Computed values

With r²SCAN, we obtain for Zr2CN(20-21) surface (P6_3/mmc) an E_surf of 2.04 J m-2.

With r2SCANh, we obtain for Zn8RhGe6AsO24 (P-1) (spin polarisation off) an enthalpy of formation of -1.59 eV atom⁻¹.

Calculations on tungsten osmium nitride (W2OsN) (P-6m2) with r²SCAN yield a volume per atom of 12.6 A^3/atom.

Calculations on thorium rhodium arsenide (Th2Rh12As7) (P-3) with r²SCAN yield a crystal density of 10.89 g/cm3, an E_hull (compound itself excluded from the hull) of 6 meV/atom, a cohesive energy of the solid of 5.39 eV atom⁻¹ and a total DOS at the Fermi energy of 0.65 per eV per atom.

With r²SCAN, we obtain for SiO2 (I4_1/amd) (remark: with most of the surface rearranged) a mean surface energy of the equilibrium morphology of 0.69 J m-2, an area fraction of the dominant facet family in the Wulff shape of 79 %, a Wulff shape flatness of 1, a particle elongation (Gibbs–Wulff construction) of 2.32, a Wulff shape sphericity Ψ of 0.78 and an energy of formation for a particle 5 nanometres in size of -2.868 eV atom⁻¹. In experiments on SiO2 (phase not stated), the mean surface energy is 0.307 J/m² (silica).

Calculations on lead nickel vanadium oxide (PbNiV2O8) (C2/m) with r2SCAN+U yield a crystal density of 5.30 g/cm3 and an E_hull (compound itself excluded from the hull) of 26 meV/atom.

Calculations on rhombohedral GeSe (R3m) with GGA-PBEsol yield an incompressibility of 49 GPa. When GeSe (Pnma) is measured, the bulk modulus is 37.9 GPa.

Calculations on cesium sodium chloride (Cs6Na3Cl2) (P4/mbm) with HSE yield a calculated electronic band gap of 0.00 eV.

Calculations on barium lanthanum aluminum oxide (BaLaAlO4) (P2_12_12_1) with r²SCAN yield a shear modulus G of 56 GPa and a modulus of elasticity of 143 GPa.

With r²SCAN, we obtain for hafnium cadmium nitride (Hf3Cd2N2) (P6_3/mmc) a volume per atom of 15.8 A^3/atom.

With r²SCAN, we obtain for CoScO3 (Ibca) a shear modulus G of 71 GPa and a modulus of elasticity of 188 GPa.

With r²SCAN, we obtain for the (001) facet of zinc vanadium oxide (Zn2VO4) (Imma) (remark: may be polar) an E_surf of 1.24 J m-2.

Calculations on Ti3Mo2SiC4(10-11) surface (P6_3/mmc) with r²SCAN yield an E_surf of 2.28 J m-2.

Calculations on lanthanum silver antimonide (LaAgSb2) (P4/nmm) with r²SCAN yield a crystal density of 7.56 g/cm3, an E_hull (compound itself excluded from the hull) of -60 meV/atom, a cohesive energy of the solid of 3.82 eV atom⁻¹ and a total DOS at the Fermi energy of 0.17 per eV per atom.

Calculations on sulvanite (Cu3VS4) with DD-r2SCANH with spin-orbit coupling yield a calculated electronic band gap of 2.14 eV. Experimentally, it has a band gap of 1.3 eV (infrared absorption edge).

Calculations on Li2BaGeS4 (I-42m) with r2SCAN, averaged at 300 K, over all directions yield an avg. mh* of 1.09 m0.